Simulation summary

[HSE06 hybrid DFT] RbSrCeCl6 in P-31c: computed direct band gap = 4.86 eV
[HSE06 hybrid DFT] PbFe3(CO3)4 in C2: computed direct band gap = 3.67 eV, computed E_g^SOC = 3.45 eV
[GW (G0W0@r2SCAN)] CaMnO8Se2 in I-4m2: computed direct band gap = 5.98 eV, computed E_g^SOC = 5.97 eV, spectral weight of the quasiparticle peak at the VBM = 0.75, renormalisation factor Z at the conduction-band minimum = 0.82
[HSE06 hybrid DFT] NaFeP2O7 in P21/c: computed direct band gap = 4.11 eV
[HSE06 hybrid DFT] Br2CeCl6 in C2/c: computed direct band gap = 1.73 eV, computed E_g^SOC = 1.56 eV, computed minimum vertical band gap in the presence of SOC = 1.56 eV
[r2SCAN+rVV10] K2AlCl4F in P4/mmm: computed direct band gap = 5.64 eV
[HSE06 hybrid DFT] CsCuLa2S4 in Cmcm: computed direct band gap = 2.00 eV, computed E_g^SOC = 1.95 eV
[HSE06 hybrid DFT] CaMo2O4 in Cmcm: computed direct band gap = 2.89 eV
[HSE06 hybrid DFT] C13H20BrNO2 in P-1: computed direct band gap = 3.95 eV, computed E_g^SOC = 3.88 eV
[HSE06 hybrid DFT] C20H22CuO4 in P-1: computed direct band gap = 3.25 eV
[GW (G0W0@r2SCAN)] O11PbTa2V2 in R-3m: computed direct band gap = 4.56 eV, spectral weight of the quasiparticle peak at the VBM = 0.74, renormalisation factor Z at the conduction-band minimum = 0.77, computed E_g^SOC = 4.45 eV, computed minimum vertical band gap in the presence of SOC = 4.46 eV [experimental value: O11PbTa2V2 (Cm): band gap 2.24 eV (powder, UV-vis diffuse reflectance)]
[r2SCAN meta-GGA] Al2(SeO4)3 (aluminum selenate) in Pbcn: computed direct band gap = 4.11 eV